formula; space group; case; method; remark; result; expt.
K2AgCuTe2; P-6m2, No. 187; -; PBEsol; -; volume 29.6 Å³/atom; -
GeO2; I4/m, No. 87; -; DD-r2SCANH; -; calculated band gap 6.67 eV; GeO2 (rutile, P42/mnm): band gap 4.68 eV (10 K, optical absorption)
LaPdAs; P6_3/mmc, No. 194; -; PBEsol; without LO-TO splitting; highest zone-center phonon frequency 211 cm-1; -
InSbO2; P6_3/mmc, No. 194; -; HSE06; -; formation energy -1.14 eV/atom; -
chalcopyrite BeSnAs2; I-42d, No. 122; -; PBEsol; without LO-TO splitting; highest zone-center phonon frequency 532 cm-1; -
ordered Cd0.25Hg0.75S0.25Te0.75; Amm2, No. 38; under biaxial strain of +1.6% in the (001) plane, other dimensions fixed; r2SCAN; -; lowest optical phonon at the zone centre (negative if imaginary) 16.70 cm⁻¹; -
VCr3B2; Fmm2, No. 42; uniaxial [001] strain of +1.6%; r2SCAN; without LO-TO splitting; highest zone-center phonon frequency 687 cm-1; -
CdSnS2; C2/m, No. 12; at the lattice parameters of PbSnS2; r2SCAN; -; calculated band gap 0.47 eV; -